Rb<sub>4</sub>CoSi<sub>2</sub>O<sub>7</sub> in P-1 | r2SCAN+U | Curie–Weiss θ -0.91 K
RbNaAs<sub>2</sub>O<sub>6</sub> in C2/c | r2SCAN shifted to the HSE06 gap | RI (long-wavelength limit) 1.63 | electronic dielectric constant 2.67 | optical constant n at 589 nm 1.65 | zero-frequency electronic birefringence Δn(0) 0.062 | birefringence at 589 nm 0.063 | Abbe number V<sub>d</sub> 46
CaLaFeCrO<sub>6</sub> in Pc | r2SCAN+U | energy above the hull (EAH) 30 meV atom⁻¹ | mass density 5.59 g cm⁻³
NaLiTeF<sub>6</sub> in P4<sub>2</sub>nm | r2SCAN shifted to the HSE06 gap | direct absorption edge (α = 1 μm⁻¹) 5.40 eV | calculated absorption edge offset above E<sub>g</sub> 0.01 eV | direct absorption edge (α = 10 μm⁻¹) 5.40 eV | α at 589 nm (direct transitions only) 0.00 per μm | ideal PCE at 0.5 μm absorber thickness (direct transitions only) 0.0 %
wurtzite ZnO | r²SCAN | elastic stiffness C11 210 GPa | elastic stiffness C12 129 GPa | elastic stiffness C13 113 GPa | elastic stiffness C33 220 GPa | elastic stiffness C44 38.1 GPa; vs experiment: C11 = 210 GPa (single crystal), C12 = 117 GPa (wurtzite, 298 K), C13 = 105.1 GPa (zincite, single crystal, 298 K), C33 = 217 GPa (hexagonal), C44 = 42.47 GPa (single crystal, 300 K)
CsCdBr<sub>2</sub>F in P4/mmm | r2SCAN+rVV10 shifted to the HSE06 gap | refractive index at 589 nm (E ⊥ c) 1.91 | real part of the refractive index for E ∥ c at 589 nm 1.77
La4BiSb2N2 in C2/m | r2SCAN+rVV10 | 5d-projected electron count per La site in the occupied bands 1.8 | band center ε_5d − E<sub>F</sub> of occupied La states -2.53 eV | 4f-projected electron count per La site in the occupied bands 0.2 | band center ε_4f − E<sub>F</sub> of occupied La states -1.66 eV | 6s-projected electron count per Bi site in the occupied bands 1.7 | band center ε_6s − E<sub>F</sub> of occupied Bi states -10.55 eV
Li<sub>2</sub>AgSn in Fm-3m | r²SCAN | interband contribution to ε<sub>2</sub> at 0.5 eV 28 | interband contribution to ε<sub>2</sub> at 0.75 eV 26 | interband contribution to ε<sub>2</sub> at 1 eV 9.9 | interband contribution to ε<sub>2</sub> at 1.25 eV 4.1 | interband contribution to ε<sub>2</sub> at 1.5 eV 9.0 | interband contribution to ε<sub>2</sub> at 2 eV 13
V3Co in Pm-3n | r²SCAN | 3d-projected electron count per V site in the occupied bands 4.0 | band center ε_3d − E<sub>F</sub> of occupied V states -1.96 eV | 3d-projected electron count per Co site in the occupied bands 7.8 | band center ε_3d − E<sub>F</sub> of occupied Co states -2.35 eV
SrCaMgSbAs in Cmc2<sub>1</sub> | r2SCAN+rVV10 | 5s-projected electron count per Sb site in the occupied bands 1.8 | DOS-weighted average of E − E<sub>VBM</sub> over occupied Sb 5s states -8.48 eV | 5p-projected electron count per Sb site in the occupied bands 5.0 | DOS-weighted average of E − E<sub>VBM</sub> over occupied Sb 5p states -1.49 eV | 4s-projected electron count per As site in the occupied bands 1.8 | DOS-weighted average of E − E<sub>VBM</sub> over occupied As 4s states -9.83 eV
Ni4PdPt3 in P4mm | r²SCAN | plasma frequency ω<sub>p</sub> 6.03 eV | root-mean-square Fermi velocity 4.50 ×10⁵ m/s | interconnect figure of merit ρλ 7.73 ×10⁻¹⁶ Ω m² | lowest free-carrier plasma energy 4.85 eV | ħω_p (max) 6.55 eV | resistivity–mean free path product along the best axis 6.44 ×10⁻¹⁶ Ω m²
Zr<sub>2</sub>Se<sub>3</sub> in C2/m | r²SCAN | electronic density of states at the Fermi level N(E<sub>F</sub>) 0.50 per eV per atom